Simulation summary

formula, space group, system, method, remark, result, experiment
ScHO₂, R3̄m, -, r2SCAN+D3(BJ), -, lattice constant a 3.211 Å; lattice constant c 13.44 Å; density 3.238 g/cm³; mean distance to the nearest neighbour 1.434 Å; shortest distance from Sc to another atom 2.123 Å, "ScHO2 (orthorhombic, Cmcm): density = 3020 kg/m³, or 3.02 g/cm³"
GaBNSb, R3m, -, rev-vdW-DF2, -, density of states within about 0.2 eV of the Fermi level 0.205 states/eV per atom, -
CsCl-type RuSc, -, +0.75% biaxial strain in the (001) plane, CHGNet 0.3.0 (machine-learned potential), without LO-TO splitting, top optical phonon 92 cm⁻¹, -
Cr₆BiSbO₁₂, F4̄3m, -, r²SCAN, -, net moment 1.00 μB per atom, -
pretulite (scandium phosphate), -, -, LDA, -, calculated band gap 4.71 eV, "optical gap = 7.0 eV (single crystal, excitonic)"
tetragonal rutile tin dioxide, -, "+2.4% biaxial strain in the (110) plane, other dimensions held", PBE, -, "energy relative to the unstrained cell 19.75 meV/atom; mean in-plane stress, positive in tension 10.21 GPa", -
ordered In₀.₅Al₀.₅N, P3m1, -, GW (G₀W₀@PBE), -, calculated band gap 1.79 eV, "In0.5Al0.5N (alloy, wurtzite, P63mc): optical gap = 2.56 eV (film, sputtered on sapphire, degenerate n-type 10^20-10^21 cm-3, Burstein-Moss shifted)"
MnSb2F12, -, sheet, HSE03, -, net moment 0.33 μB per atom, -
MgCdTe2, P3m1, -, PBEsol+D3, -, calculated band gap 1.23 eV, -
Ga₂O₃ (gallium oxide), Pbcn, -, MACE-MPA-0 (machine-learned potential), -, volume 9.7 Å³ per atom, "Ga2O3 (C2/m): volume = 10.44 Å³/atom (273 K, diffraction)"
W₂NbSi₆, C222, -, LDA, -, density of states within about 0.2 eV of the Fermi level 0.248 states/eV per atom, -
Zr2S3Se, P-3m1, -, LDA, doubtful: it includes the strain energy of another functional's geometry, energy of formation -1.75 eV per atom, -
GeTe (germanium telluride), P6₃mc, -, r²SCAN, -, calculated band gap 0.44 eV, "GeTe (R3m): optical gap = 0.8 eV (crystalline, approximate absorption edge, probably Burstein-shifted above the true gap)"
ordered Hf₀.₅Zr₀.₅O₂, Cmmm, -, PBE0@PBE, -, calculated smallest direct gap 6.403 eV, -
SnTi₂Ba₃O₉, Cmmm, "+1.5% biaxial strain in the (010) plane, other dimensions held", PBEsol, -, mean distance to the nearest neighbour 2.166 Å; shortest distance from Ba to its first shell of neighbours 2.762 Å; longest distance from Ba to its first shell of neighbours 2.907 Å, -
cubic antiperovskite AlLa₃N, -, at 1 GPa, PET-MAD-S 1.6 (machine-learned potential), without LO-TO splitting, top optical phonon 267 cm⁻¹, -
InN (indium nitride), -, -, PW91, -, calculated band gap 0.00 eV, "band gap = 0.7 eV (wurtzite, 298 K, approximate)"
Hf₈C₅, R3̄m, "+2% biaxial strain in the (0001) plane, other dimensions held", rev-vdW-DF2, -, density of states within about 0.4 eV of the Fermi level 0.395 states/eV per atom, -
Sr₂N (strontium subnitride), R3̄m, -, PBEsol, -, density of states within about 0.2 eV of the Fermi level 0.328 states/eV per atom; mean Fermi velocity 4.583 10⁵ m/s, -
Pb₃GeO₄, Cm, -, rev-vdW-DF2, -, density 8.748 g/cm³; mean distance to the nearest neighbour 2.125 Å; lattice constant a 5.063 Å; lattice constant b 4.921 Å; lattice constant c 11.56 Å; β of the conventional cell 91.22 °, -
Ta₂Si₃C₅, I4̄m2, "+1.6% biaxial strain in the (001) plane, other dimensions held", PET-OMAD-S (machine-learned potential), -, "energy relative to the unstrained cell 8.279 meV/atom; mean in-plane stress, positive in tension 6.768 GPa", -
TaBiSe₄, Cm, -, SCAN, -, density of states within about 0.2 eV of the Fermi level 0.178 states/eV per atom, -
ZrMg₄N₄, P4̄3m, +0.5% biaxial strain in the (001) plane, rVV10, -, hole mass (harmonic mean over directions) 1.252 m_e, -
GaAl₂In₃Se₆, -, "two-dimensional crystal, +2.25% uniaxial strain along a shortest lattice vector, other dimensions held", LDA, -, calculated smallest direct gap 1.416 eV, -